Calculated properties

1. MgO in Fm-3m, Al on Mg's site next to B on Mg's site: PBE0 (remark: Al_Mg–B_Mg can rearrange into a lower defect) transition level above valence band (+2/+1) 5.81 eV
2. LaSbO4 in P21/c, monoclinic, nitrogen atom occupying an oxygen lattice site (NO), site multiplicity 4, Wyckoff letter e, coordinates 0.26 0.56 0.47: r2SCAN with HSE06 band edges transition level above valence band (+1/0) 0.23 eV, transition level below conduction band (+1/0) 4.73 eV, transition level above valence band (0/-1) 2.08 eV, transition level below conduction band (0/-1) 2.88 eV
3. Cu3Ga3Te4Se2 in C2, Se vacancy, site 2a at 0 0.25 0: DD-RSH-CAM transition level above valence band (0/-1) 0.99 eV, transition level below conduction band (0/-1) 0.68 eV, transition level above valence band (-1/-2) 1.10 eV, transition level below conduction band (-1/-2) 0.57 eV
4. Ba2Si5N8 in Pmn21, Si vacancy, site 2a at 0 0.6 0.47: HSE06 transition level above valence band (+2/+1) 0.58 eV, transition level below conduction band (+2/+1) 3.55 eV, transition level above valence band (-1/-2) 1.98 eV, transition level below conduction band (-1/-2) 2.14 eV, transition level above valence band (-2/-3) 2.07 eV, transition level below conduction band (-2/-3) 2.06 eV
5. Y(SeH)Se in Pmn21, orthorhombic: r2SCAN+rVV10 volume 24.1 Å³ per atom
6. MgZrIrIn in F-43m, cubic, tin atom occupying an indium lattice site (SnIn): HSE06 transition level above valence band (+1/0) 1.09 eV, transition level below conduction band (+1/0) 0.01 eV
7. NiAs-type BaO in P63/mmc, (10-10) surface, ending in Ba over 2 O, from the bulk band edges: HSE06 electron affinity -1.46 eV [experiment: BaO (Fm-3m): electron affinity 0.57 eV (powder, quoted from Tsou and Hensley)]
8. Zr3SnO8 (100) in P-43m, cubic, terminated by 2 O, with ZrSn beneath, from the bulk band edges: HSE06 ionization potential 8.60 eV
9. ZrxGe1−xO2 (x = 0.975) in P21/c, monoclinic, disordered solid solution: r2SCAN volume 11.8 Å³ per atom
10. Ru7IrO16 in Immm, orthorhombic, dilute nitrogen atom occupying an oxygen lattice site (NO): r2SCAN heat of solution at saturation 0.97 eV, change of volume 0.2 Å³ per solute atom
11. SrNbxTi1−xO3 (x = 0.5) in Pm-3m, cubic, disordered solid solution: r2SCAN mixing energy -18.8 meV/atom, interaction parameter -0.376 eV per shared site, net spin moment 0.00 μB/atom, density 5.47 g/cm³, volume above Vegard's law -0.2 %
12. stannite Cu2ZnSiTe4 in I-42m, tetragonal, missing tellurium atom (VTe): DD-RSH-CAM transition level above valence band (0/-1) 0.84 eV, transition level below conduction band (0/-1) 0.54 eV, transition level above valence band (-1/-2) 1.18 eV, transition level below conduction band (-1/-2) 0.19 eV
13. TlDySe2 in R-3m, rhombohedral, native thallium interstitial (Tl_i), Δμ at the growth limit of lowest defect ΔHf: r2SCAN+rVV10 with HSE06 band edges formation energy with Fermi level in mid gap 2.14 eV
14. Lu2Ti2O7 (001) in C2/m, monoclinic, terminated by a half-occupied layer of O, with Ti beneath, from the bulk band edges: r2SCAN electron affinity 3.45 eV
15. Na2HfSi2O7 in P-1, triclinic, dysprosium atom occupying a sodium lattice site (DyNa), 2i site at (0.26, 0.15, 0.51): r2SCAN with HSE06 band edges unpaired electrons outside 4f shells (charge +2) 0.00, unpaired electrons outside 4f shells (charge +1) 1, unpaired electrons outside 4f shells (charge 0) 0.00
16. Mo3Pd2N in P4132, cubic, pair of Mo_Pd and Pd_Mo antisite defects, charge: 0: r2SCAN energy to exchange two nearby atoms 2.09 eV